Computed values

Calculations on CsH3As4O12 (space group P1) with DFT (r2SCAN) yield a volume of 13.4 Å³ per atom.
Calculations on hexagonal K2CrF6 with r2SCAN+U yield a volume of 14.4 Å³ per atom.
Calculations on intermetallic Sc2CuAl (space group P4/mmm) with DFT (r2SCAN) yield a volume of 18.2 Å³ per atom.
Calculations on the scandium rhodium zinc germanide Sc2Rh5ZnGe2 (space group P4/mbm) with DFT (r2SCAN) yield a volume of 15.4 Å³ per atom.
With r2SCAN+rVV10, we obtain for La4B4Br5 (space group C2/m) a volume of 25.5 Å³ per atom. Measurements on it find a volume of 25.61 Å³/atom (diffraction).
With DFT (r2SCAN), we obtain for intermetallic MgNiCu (space group Imma) a volume of 13.4 Å³ per atom.
Calculations on La2Zn3In3 (space group Pmmm) with DFT (r2SCAN) yield a volume of 24.6 Å³ per atom.
Calculations on the strontium cerium indium chloride SrCeInCl6 (space group P-31c) with r2SCAN+U yield a volume of 34.9 Å³ per atom.
With r2SCAN+rVV10, we obtain for the rubidium sodium telluride RbNa2Te2 (space group P2_1/m) a volume of 35.9 Å³ per atom.
With DFT (r2SCAN), we obtain for intermetallic Y2CoRhGa4 (space group Amm2) a volume of 17.7 Å³ per atom.
With DFT (r2SCAN), we obtain for intermetallic BaMgIn2Ga2 (space group P-3m1) a volume of 26.1 Å³ per atom.
Calculations on C10H8N2O2 (space group Pc) with r2SCAN+rVV10 yield a volume of 9.0 Å³ per atom. In experiments on it, the volume is 9.66 Å³/atom (296 K, diffraction).